crystal; space group; case; theory; atomic volume [Å³/atom]; measured
trigonal Sb2Po2Te; P-3m1; -; r2SCAN+rVV10; 34.6; -
triclinic RuBi2O5; P1; -; r2SCAN+rVV10; 13.8; -
SrSiF6; R-3m; -; r²SCAN; 11.6; -
HfSi3; Pmma; -; r²SCAN; 18.5; -
tetragonal Fe3Ba2O7; I-4; -; r²SCAN; 19.2; -
triclinic Mo3HfO6; P-1; spin-unpolarized; r²SCAN; 13.2; -
tetragonal Ni4Co3V; I4/mmm; -; r²SCAN; 10.8; -
monoclinic GaSb3O6; P2_1/c; spin-unpolarized; r2SCAN+U+rVV10; 14.6; -
monoclinic InCu5O4; P2/c; -; r2SCAN+rVV10; 12.5; -
triclinic WVCaSrO6; P-1; -; HSE; 12.1; -
Ti4O5; I4/m; -; r²SCAN; 10.0; -
KAlBi; Pbcm; -; r²SCAN; 34.2; -
orthorhombic TiMnTe2; Pmmn; -; r2SCAN+rVV10; 23.5; -
orthorhombic AgAsSe3; P2_12_12_1; -; r2SCAN+rVV10; 26.2; -
Sc2Se3; Immm; -; r2SCAN+rVV10; 24.1; -
triclinic WNi2O5; P-1; -; r2SCAN+U; 10.8; -
hexagonal ThC; P6_3/mmc; -; r²SCAN; 18.6; ThC (Fm-3m): volume 24.46 Å³/atom (diffraction)
NaMn3AlO8; P-1; -; HSE; 10.2; -
BiMoS3; P1; -; r2SCAN+rVV10; 22.2; -
MgB2C2; Pbcn; -; r2SCAN+rVV10; 9.4; -
B2 PdBe; Pm-3m; -; r²SCAN; 11.1; volume 11.13 Å³/atom (diffraction)
cubic Laves phase Co2Nb; -; -; r2SCAN+rVV10; 12.9; volume 12.95 Å³/atom (diffraction)
cubic GaCo6Ge; Fm-3m; -; r²SCAN; 11.6; -
triclinic ScCuO; P-1; spin-unpolarized; r²SCAN; 13.0; -
trigonal SnCoMn2Ti2; P-3m1; -; r²SCAN; 14.9; -
triclinic NbGe5; P-1; -; r²SCAN; 20.4; -
tetragonal Ga2Cu3P4; P-4m2; spin-unpolarized; r2SCAN+rVV10; 17.1; -
monoclinic RhSbTeO6; P2_1; -; r2SCAN+rVV10; 12.0; -
trigonal TaSnLuBa3O9; P3m1; -; HSE; 14.5; -
monoclinic NbBiSe4; P2/c; -; r2SCAN+rVV10; 27.1; -
triclinic TaAl2O5; P1; -; r²SCAN; 9.6; -
Y8Si; P-62m; -; r²SCAN; 31.0; -